r²SCAN gives trigonal Ca$_{3}$Al$_{3}$Sn$_{2}$SbO$_{14}$ (P321) a volume of 12.9 Å³ per atom.
r²SCAN predicts that alpha-boric oxide has a volume of 9.1 Å³ per atom. Measurements on it find a volume of 9.05 Å³/atom (diffraction).